Simulation summary

compound, symmetry, case, theory, remark, atomic volume [Å³/atom], experiment
monoclinic AuYS2, "P2/m, #10", -, vdW-DF2, doubtful: it relaxed to a cell whose proportions differ from the given one's by over 8%, 26.1, -
cubic NbGaO4, "F-43m, #216", -0.75% strain applied along the [110] axis, N12, -, 24.5, unstrained NbGaO4 (C2): volume 12.59 Å³/atom (diffraction)
monoclinic AuBaO2, "C2/m, #12", -, PBEsol, -, 17.7, -
SiGe, R-3m, +1.5% biaxial strain in the (0001) plane, GFN1-xTB (tight binding), -, 23.5, -
GeSiO4, Cmmm, -, PBEsol, -, 8.6, -
rhombohedral CrLaO3, -, -, r2SCAN, not the ground state, 11.8, volume 11.79 Å³/atom (diffraction)
orthorhombic NiCo5Pt2Ge4, "Fmm2, #42", -, HSE06, doubtful: the cell isn't fully relaxed, 13.8, -
L12 Co3Nb, "Pm-3m, #221", -, PBEsol, -, 11.5, -
monoclinic SnPbSeTe, "C2/m, #12", -, PBEsol, -, 29.6, -
Sc2RuNi, P4/mmm, at 10 GPa, PBEsol, -, 14.6, -
monoclinic PbHfSr4O8, "P2/m, #10", -, MS-B86bl, -, 15.7, -
BaO, P42/mnm, -, HSE06, -, 27.1, -
tetragonal Nb3Ta2HfC6, "P4/mmm, #123", -, PBEsol, -, 11.2, -
2H delafossite CuYO2, -, +1% isotropic strain within the (0001) plane, BLYP, -, 16.4, -
tetragonal ordered BeS0.5Se0.5, "P-4m2, #115", -, r2SCAN, -, 15.8, -
orthorhombic NaHF2, "Pnnm, #58", -, r²SCAN+D3(BJ)-ATM, -, 10.7, NaHF2 (R-3m): volume 11.98 Å³/atom (diffraction)
rhombohedral PbKSeI, "R3m, #160", -, PBEsol, -, 34.7, -
tetragonal Al2CS, "P-4m2, #115", -, r2SCAN, -, 15.2, -
SrAgPO4, Cmcm, -, HSE06, -, 14.2, -
tetragonal RhCoScSi2, "I-4m2, #119", -, r2SCAN, -, 14.5, -
Pb2CdSe2Te, P3m1, -, PBEsol, -, 27.8, -
MoSi2-type AlCr2, -, +1.6% isotropic strain within the (110) plane, TM, -, 12.5, -
orthorhombic GaS, "Pnnm, #58", +2% strain applied along the [100] axis, r²SCAN+D4, -, 22.3, unstrained GaS (P63/mmc): volume 21.57 Å³/atom (diffraction)
trigonal Si3C, "P31m, #157", -, GFN1-xTB (tight binding), -, 16.0, -